Calculated properties

NiPtMnFe [Pmmm], ε_biax = +3% in the (001) plane by MACE-MPA-0 (machine-learned potential) → strain energy Es 12.03 meV/atom, ⟨σ∥⟩ (tension positive) 4.762 GPa
ordered Mg₀.₅Zn₀.₅O [P-4m2], strained +4.5% in shear between [100] and [001] by LDA → strain energy Es 4.898 meV/atom, shearing stress (τ) 3.030 GPa
ordered Ta₀.₄Nb₀.₆C [P-6m2] by PET-MAD-S 1.6 (machine-learned potential) (remark: without LO-TO splitting) → highest-frequency Γ mode without LO–TO splitting 581 1/cm
B1 scandium nitride, ε_biax = -1.5% in the (001) plane by SCAN → mean atomic volume 11 Å3/atom [measured: unstrained ScN (Fm-3m): volume 10.94 Å³/atom (diffraction)]
GeSi₄C [P3m1], ε_biax = +2% in the (0001) plane by GGA-PBEsol → calculated E_gap 0.0 eV
CuAuHf₄ [C2/m] by MACE-MPA-0 (machine-learned potential) → mean atomic volume 20 Å3/atom
zinc oxide [F-43m] by PBE+D3(BJ) → mean atomic volume 12 Å3/atom [measured: ZnO (P63mc): volume 11.90 Å³/atom (298 K, diffraction)]
alpha-cesium chloride, ε_biax = -0.75% in the (001) plane by GGA-PBE → strain energy Es 0.486 meV/atom, ⟨σ∥⟩ (tension positive) -0.276 GPa
AgKBr₂ [P-3m1], ε_biax = +1.5% in the (0001) plane by PBE+D3(BJ) → lowest optical phonon frequency at Γ (imaginary shown as negative) 57.23 1/cm, average ε∞ 3.684, long-wavelength refractive index n∞ averaged over polarisation directions 1.919, birefringence (ne − no) -0.095
full-Heusler AlFeCo₂ by CHGNet 0.3.0 (machine-learned potential) → mean atomic volume 12 Å3/atom
CrPC [R-3m] by rev-vdW-DF2 → length of lattice vector a 2.633 Å, cell parameter along the c axis 32.64 Å, volumetric mass density 4.829 g/cm^3, avg. NN distance rNN 2.062 Å
perovskite potassium tantalate, starting from the P4/mbm structure by vdW-DF-cx (remark: doubtful: it includes the strain energy of another functional's geometry) → enthalpy of formation -2.8 eV atom⁻¹ [measured: formation enthalpy -1408 kJ/mol (perovskite, powder, calorimetry)]
scheelite-type potassium pertechnetate [I4₁/a], at 6 gigapascals by r²SCAN → lowest optical phonon frequency at Γ (imaginary shown as negative) 82.04 1/cm
Ga₂AlInO₆ [Cm] by r²SCAN → mh* (harmonic average over directions) 1.524 m0
PbAu₄SiSb₄ [Amm2] by GGA-PBEsol → length of lattice vector a 14.11 Å, b 3.104 Å, cell parameter along the c axis 11.39 Å, volumetric mass density 10.05 g/cm^3, avg. NN distance rNN 2.641 Å
Al₂GaScLu₄O₁₂ [R3], uniaxial strain ε = +2.4% along [1-100] by GGA-PBEsol → cell parameter along the c axis 27.82 Å, volumetric mass density 7.643 g/cm^3, avg. NN distance rNN 2.000 Å, minimum first-shell distance around O 1.921 Å, longest O bond length in the first coordination shell 2.331 Å, avg. transverse strain εT -0.804 %
IrRu₃ [Pmm2] by PET-MAD-S 1.6 (machine-learned potential) → mean atomic volume 14 Å3/atom
beta-sodium disulfide by r²SCAN (remark: doubtful: it includes the strain energy of another functional's geometry) → enthalpy of formation -1.0 eV atom⁻¹ [measured: formation enthalpy -398 kJ/mol for Na2S2, or -1.03 eV/atom (powder, 298.15 K, experimental value quoted from the National Bureau of Standards tables)]
ordered HgS₀.₅Se₀.₅ [P3m1], ε_biax = +1.2% in the (0001) plane by GGA-PBEsol (remark: without LO-TO splitting) → highest-frequency Γ mode without LO–TO splitting 239 1/cm
HfZnO₃ [R3c] by SevenNet-0 (machine-learned potential) → lowest optical phonon frequency at Γ (imaginary shown as negative) 77.58 1/cm
Zn₁₀SSe₈Te [Cm], under biaxial strain of -3% in the (001) plane, other dimensions fixed by PBE+D3(BJ) (remark: doubtful) → mh* (harmonic average over directions) 0.335 m0
Al₈Co₃Ru₅ [Pmmm] by GGA-PBEsol → mean atomic volume 13 Å3/atom
MgGe₂O₅ [Cmcm] by SevenNet-0 (machine-learned potential) → bulk modulus B 163 GPa
Al₂LuYO₆ [P-3m1], ε_biax = +1.6% in the (10-10) plane by mBJ → mh* (harmonic average over directions) 1.701 m0